With HISS, we obtain for tetragonal FeNi<sub>3</sub>S<sub>4</sub> [I-42m] a computed energy gap of 0.00 eV.
Calculations on TiZn2Al5 [C2/m] (-2% biaxial strain in the (010) plane) with HSEsol yield a computed energy gap of 0.00 eV.
Calculations on rhombohedral NiIn<sub>2</sub>Co<sub>5</sub> [R3m] (on the lattice of Co5Pd2Ni) with PBEsol yield a computed energy gap of 0.00 eV.
With PBEsol, we obtain for tetragonal Al<sub>5</sub>Rh<sub>4</sub>Ti [P4/mmm] (-0.75% biaxial strain in the (001) plane) a computed energy gap of 0.00 eV.
Experiment gives PtSe2 (1T, P-3m1) a band gap of 0.62 eV (film, bilayer, scanning tunneling spectroscopy). Calculations on rhombohedral PtSe<sub>2</sub> [R-3m] with HSEsol yield a computed energy gap of 0.66 eV.
Calculations on Y8GaSb3Te4 [R-3m] with r2SCAN yield a computed energy gap of 0.00 eV.
Calculations on NpO2F2 [R-3m] (+1% uniaxial strain along [11-20]) with HISS yield a computed energy gap of 5.41 eV.
With HSE06, we obtain for hexagonal PdCaO<sub>3</sub> [P6<sub>3</sub>mc] (remark: doubtful) a computed energy gap of 3.40 eV.
With HSE06, we obtain for tetragonal CoSr<sub>2</sub>O<sub>3</sub>Cl [P4/nmm] (no spin) a computed energy gap of 2.62 eV.
Calculations on monoclinic CaO<sub>6</sub>Cl<sub>2</sub> [C2/c] (on the lattice of CaO6Br2) with DD-r²SCANH yield a computed energy gap of 9.23 eV.
Calculations on Al<sub>2</sub>Ti<sub>5</sub>C<sub>3</sub> MAX phase with HISS yield a computed energy gap of 0.00 eV.
With r2SCAN, we obtain for orthorhombic Ni<sub>2</sub>MgO<sub>5</sub> [Cmcm] (spins ferromagnetic) a computed energy gap of 0.00 eV.
With r2SCAN, we obtain for cubic SnAlNb<sub>6</sub>C<sub>2</sub> [Fm-3m] a computed energy gap of 0.00 eV.
Calculations on monoclinic Al<sub>3</sub>GaInY<sub>2</sub>N<sub>7</sub> [Cm] with r²SCANh yield a computed energy gap of 2.77 eV.
With r²SCAN+rVV10, we obtain for monoclinic Pd<sub>2</sub>SeS<sub>3</sub> [P2<sub>1</sub>] (-2.4% biaxial strain in the (001) plane) a computed energy gap of 0.47 eV.
Calculations on rhombohedral Cr<sub>6</sub>Ta<sub>7</sub> [R-3m] with mTASK yield a computed energy gap of 0.00 eV.
In experiments on Sr2CuInO3S (P4/nmm), the band gap is 2.29 eV (powder, diffuse reflectance). With HSE06, we obtain for Sr2CuInO3S [P4/nmm] a computed energy gap of 2.01 eV.
With mBEEF, we obtain for rhombohedral TlSbTe<sub>2</sub> [R-3m] (at 4.5 GPa) a computed energy gap of 0.00 eV.
With LDA, we obtain for C4H4N6Te5 [P21/c] a computed energy gap of 0.48 eV.
Calculations on monoclinic W<sub>2</sub>GeSn<sub>3</sub> [Cm] with optB88-vdW yield a computed energy gap of 0.00 eV.
Experiment gives unstrained AlTi4N3 (P63/mmc) a band gap of 0 eV (a metal, no gap). With TM, we obtain for 413 MAX phase AlTi<sub>4</sub>N<sub>3</sub> (+1.8% shear strain between [1-100] and [11-20]) a computed energy gap of 0.00 eV.
Calculations on tetragonal NbSiSe [P4/nmm] (+0.8% biaxial strain in the (001) plane) with HSE06+D3(BJ) yield a computed energy gap of 0.00 eV.
With r2SCAN, we obtain for orthorhombic Al<sub>3</sub>InN<sub>2</sub>As<sub>2</sub> [Cmm2] (remark: doubtful: it relaxed to a cell whose proportions differ from the given one's by over 8%) a computed energy gap of 0.00 eV.
Calculations on monoclinic Ba<sub>2</sub>GeSe<sub>2</sub>S<sub>2</sub> [P2<sub>1</sub>/m] (on the lattice of Ba2SiSe2S2) with GLLB-SC yield a computed energy gap of 3.09 eV.